{"compound": "AuAg2In2", "space_group": "Aea2", "system": "at 8 GPa", "method": "PET-OMAD-S (machine-learned potential)", "volume per atom [Å^3/atom]": 18.9}
{"compound": "rock-salt VN", "space_group": "Fm-3m", "method": "PBEsol", "volume per atom [Å^3/atom]": 8.4, "experimental value": "volume 8.82 Å³/atom (293 K, diffraction)"}
{"compound": "Li₄MoFe₃P₄", "space_group": "#38", "system": "biaxially strained by -2% in the (100) plane", "method": "SevenNet-l3i5 (machine-learned potential)", "volume per atom [Å^3/atom]": 13.8}
{"compound": "NaFeGe₃O₈", "space_group": "#2", "method": "PBE+U", "volume per atom [Å^3/atom]": 15.3}